Computed values

Formula  Symmetry  System  measured  Method  Remark  Calculated electronic band gap [eV]
wurtzite AlN  P63mc  (10-10) surface, 10.8 Å film  bulk AlN (2H, P63mc): band gap = 6.2 eV (direct)  HSE06@PBE  -  3.9
KAlF4  I-4m2  -  -  r2SCAN+rVV10  -  7.5
LiCaGaAs2  P3m1  -  -  DFT-LDA  -  0.0
Al2InGaO6  R3  -  -  MS2  -  3.4
HfZr  -  (11-20) film, about 10 Å thick, with Ga for the outermost Hf  -  DFT (PBEsol)  -  0.0
ferroelectric LiTaO3  R3c  (11-20) surface, 10.4 Å film  bulk LiTaO3 (R3c): band gap = 4.8 eV (powder, UV-vis diffuse reflectance)  HSE06@PBE  -  5.3
ScAlN2  C2/m  -  -  r2SCAN+D3(BJ)  -  1.2
BaSrHfTiO6  F-43m  -  -  HSE06 hybrid DFT  -  3.9
Ga3PAs2  Imm2  -  -  r2SCAN meta-GGA  -  1.1
ZrSn2  Fddd  -  -  r2SCAN meta-GGA  -  0.0
NbN  -  thin (10-10)-oriented layer, about 8 Å thick  -  DFT-LDA  -  0.0
PbS  -  2D sheet  -  DFT (PBE)  -  1.7
ordered Mo0.25W0.75S3  P4  -  -  HSE06@PBE  -  1.4
Nb2WVO8  Cmm2  -  -  HSE06 hybrid DFT  not the ground state  0.0
TaWSe4  Pmmn  2D sheet, 2 layers  -  PBE+D3(BJ)  -  0.0
InAlPSb  R3m  -  -  DFT-LDA  -  0.0
Ag3In (11-20) surface  P-6m2  7.7 Å film  -  revPBE  -  0.0
NaPd3  I4/mmm  -  -  DFT (PBEsol)  -  0.0
ThPdSn (110) surface  F-43m  7.1 Å film  -  HSE06 hybrid DFT  -  0.0
Pb2MgSeTe2 (110) surface  I4mm  9.4 Å film  -  r2SCAN meta-GGA  -  1.1
Hg2TeSe  P-4m2  -  -  PBE+D3(BJ)  -  0.0
Al3PN2  Cmc21  -  -  PBE0@PBE  -  4.1
AlInGa2O6  R3  -  -  r2SCAN meta-GGA  -  3.4
monoclinic AlNbO4 (100) surface  -  17.5 Å film  -  HSE06 hybrid DFT  -  4.7